Computed values

compound; space group; case; functional; remark; result; experimental value
TaWAs2Cl2; #187; -; optB88-vdW; -; average DOS within approximately ±0.2 eV of the Fermi level 0.548 states/eV per atom; -
stannite-type CuZn2GaS4; -; under uniaxial strain of +1.5% in the [001] direction; DFT (PBEsol); -; total (electronic + ionic) dielectric constant 9.9; -
CaTlBi; #216; -; PBE+D3; -; average Fermi velocity 6.025 10⁵ m/s; -
In5GaSe6; -; sheet; rVV10; doubtful; IP 6.04 eV; -
NaLaSn2O6; #225; at a pressure of 10 GPa; r2SCAN meta-GGA; -; theoretical Eg 3.23 eV; -
CaMg2As2; #164; (0001) biaxial strain, ε = +1.6%; HSE06@PBE; -; theoretical Eg^dir 2.165 eV; -
WCrO6; #127; -; PET-OMAD-S (machine-learned potential); -; single-crystal elastic constant C44 41.99 GPa; -
alpha-LiFeO2-type lithium indate; -; -; HSE06@PBE; -; theoretical Eg 3.30 eV; optical gap 4.0 eV (from a Tauc plot, at an unstated temperature, by diffuse reflectance, on a powder)
Au2CuAl; I-4m2; -; DFT (PBEsol); -; theoretical Eg 0.00 eV; -
LaZrBr2; -; 2D sheet; DFT (PBE); doubtful; vacuum work function 4.21 eV; -
MoSeTe; #186; (0001) biaxial strain, ε = +0.5%; rev-vdW-DF2; -; "a-axis lattice constant 3.442 angstrom; lattice parameter c 13.51 angstrom; D_calc 7.253 g/cm^3; mean NN distance 2.615 angstrom; shortest center-to-vertex distance in the Se coordination polyhedron 2.556 angstrom; longest Se–neighbour distance in the first coordination sphere 2.556 angstrom"; -
Ga3AlSb4; #42; -; HSE06@PBE; -; theoretical Eg 1.05 eV; -
Hf3TiN4; #166; (0001) biaxial strain, ε = +3%; DFT (PBEsol); -; cell volume per atom 11.2 A^3/atom; -
AuCu3Sn4; #51; -; r2SCAN meta-GGA; -; "a-axis lattice constant 5.234 angstrom; b lattice parameter 4.175 angstrom; lattice parameter c 14.53 angstrom; D_calc 9.020 g/cm^3; mean NN distance 2.655 angstrom; shortest center-to-vertex distance in the Au coordination polyhedron 2.617 angstrom"; -
rhombohedral rubidium germanium triiodide; #160; +3% biaxial strain in (10-10), no Poisson relaxation; HSEsol; -; theoretical Eg 0.91 eV; -
TiTaAl4; Amm2; -2% uniaxial strain along [010]; vdW-DF-C09; -; theoretical Eg 0.00 eV; -
LaSi2NbO8; #119; -; DFT (PBE); -; "D_calc 4.756 g/cm^3; mean NN distance 1.753 angstrom; a-axis lattice constant 6.945 angstrom; lattice parameter c 6.023 angstrom; mean La-site bond distance (CN = 8) 2.406 angstrom"; -
CaCdF4; R-3m; on the lattice of PbCdF4; DFT (PBE); -; total (electronic + ionic) dielectric constant 18.9; -
ScLuO3; R-3c; -; DFT (PBEsol); -; theoretical Eg 2.95 eV; -
YScSb4; #38; at a pressure of 1.5 GPa; PET-OMat-S (machine-learned potential); -; cell volume per atom 25.4 A^3/atom; -
SiGe; #8; under uniaxial strain of -3% in the [100] direction; Tersoff (force field); -; "strain energy 7.224 meV atom⁻¹; uniaxial stress (+ tensile, − compressive) -3.216 GPa"; -
Mg2Zn5S6Se; R3m; -; SevenNet-l3i5 (machine-learned potential); -; cell volume per atom 21.5 A^3/atom; -
HgZnF4; #141; -; DFT (PBE); -; average electron effective mass 0.32 m0; -
Hf5Ga3; #193; -; DFT (PBEsol); -; cell volume per atom 19.0 A^3/atom; volume 19.48 Å³/atom (diffraction)
ZrVO4; #52; -; r2SCAN meta-GGA; -; maximum site-projected spin moment 1.000 μ_B; -
LaTi3Si4; #6; (010) biaxial strain, ε = -3.6%; DFT-LDA; -; "average DOS within approximately ±0.2 eV of the Fermi level 0.597 states/eV per atom; strain energy 29.64 meV atom⁻¹; half-trace of the in-plane stress tensor (compression negative) -7.933 GPa"; -
magnesium metasilicate (MgSiO3); #12; (100) biaxial strain, ε = +1.5%; DFT-LDA; -; lowest zone-centre optic mode frequency (negative when imaginary) 160.3 cm-1; -
RuCo2NiSi8; #47; -; r²SCAN+rVV10; -; average DOS within approximately ±0.4 eV of the Fermi level 0.307 states/eV per atom; -
TaMoSe4; #187; under uniaxial strain of +1.6% in the [11-20] direction; r²SCAN+rVV10; -; average DOS within approximately ±0.2 eV of the Fermi level 0.406 states/eV per atom; -
Ru2RhNiAl4; R-3m; -1% uniaxial strain along [0001]; DFT (PBE); -; "a-axis lattice constant 4.216 angstrom; lattice parameter c 20.39 angstrom; D_calc 7.490 g/cm^3; mean NN distance 2.521 angstrom; shortest center-to-vertex distance in the Rh coordination polyhedron 2.552 angstrom; longest Rh–neighbour distance in the first coordination sphere 2.583 angstrom"; -
indium monoiodide (InI); #63; under uniaxial strain of +1.6% in the [010] direction; HSE06@PBE; -; theoretical Eg 1.72 eV; -
Zr2Mo2InTe8; Imm2; +1% biaxial strain in the (001) plane, other dimensions held; DFT (PBEsol); -; "average DOS within approximately ±0.4 eV of the Fermi level 0.377 states/eV per atom; maximum site-projected spin moment 0.001 μ_B"; -